Calculated properties

HISS run on orthorhombic ordered In0.75Ga0.25Se (Cmcm) finished: volume per atom = 28 Å³/atom
DFT-PBEsol run on orthorhombic ordered Cd0.4Zn0.6S0.6Se0.4 (Imm2), +2% equibiaxial strain in (010) finished: volume per atom = 23 Å³/atom
PET-MAD-S 1.6 (machine-learned potential) run on orthorhombic Sn3S2Se (Immm) finished: volume per atom = 26 Å³/atom
DFT-r2SCAN run on rhombohedral LaAgGa2 (R-3m) finished: volume per atom = 23 Å³/atom
DFT-r2SCAN run on hexagonal ScLa (P-6m2) finished: volume per atom = 31 Å³/atom
MACE-MPA-0 (machine-learned potential) run on monoclinic Ba2Nb2O7 (C2/m), uniaxial [010] strain of -1.5% finished: volume per atom = 21 Å³/atom
DFT-PBEsol run on monoclinic Rh2Co3Ni (C2/m) finished: volume per atom = 12 Å³/atom
DFT-r2SCAN run on rhombohedral TiSn3S5Se3 (R3m) finished: volume per atom = 24 Å³/atom
HISS run on tetragonal ScZr2MgN (P4/mmm), +1.6% equibiaxial strain in (001) finished: volume per atom = 19 Å³/atom
MACE-MPA-0 (machine-learned potential) run on cubic ZrWNb2 (Fm-3m) finished: volume per atom = 18 Å³/atom
PET-OMat-S (machine-learned potential) run on orthorhombic ordered Sn0.2Si0.8C (Imm2) finished: volume per atom = 11 Å³/atom
DFT-PBEsol run on tetragonal Bi2O2Se (I4/mmm), uniaxial [100] strain of -1% finished: volume per atom = 18 Å³/atom [experimental value: unstrained Bi2O2Se (I4/mmm): volume 18.49 Å³/atom (diffraction)]
DFT-PBEsol run on V2CGe MAX phase finished: volume per atom = 12 Å³/atom
r²SCAN+rVV10 run on tetragonal ZnGeAs2 (P-4m2) finished: volume per atom = 22 Å³/atom [experimental value: ZnGeAs2 (I-42d): volume 22.40 Å³/atom (diffraction)]
PET-OMAD-S (machine-learned potential) run on tetragonal Zn4LaCd (P4/mmm) finished: volume per atom = 18 Å³/atom
DFT-PBEsol run on trigonal ordered Cd0.75Mg0.25S0.75Se0.25 (P3m1) finished: volume per atom = 25 Å³/atom
DFT-r2SCAN run on monoclinic KAlTe2 (C2/c) finished: volume per atom = 37 Å³/atom
DFT-r2SCAN run on trigonal Li2Zn3 (P-3m1) finished: volume per atom = 16 Å³/atom
DFT-PBEsol run on tetragonal TiMoN (P4/nmm) finished: volume per atom = 12 Å³/atom
HSEsol run on tetragonal TiNb2Ru3 (P4/mmm) finished: volume per atom = 15 Å³/atom
DFT-HSE06 run on hexagonal ZnZr3 (P-6m2) finished: volume per atom = 22 Å³/atom
r²SCAN+D3(BJ)-ATM run on C2ClNO (P-1), at 3 GPa finished: volume per atom = 14 Å³/atom
SCAN+rVV10 run on tetragonal ordered MnIn0.5Al0.5 (P4/mmm) (remark: doubtful) finished: volume per atom = 16 Å³/atom
MACE-MPA-0 (machine-learned potential) run on tetragonal MgRh2B2 (I4/mmm) finished: volume per atom = 12 Å³/atom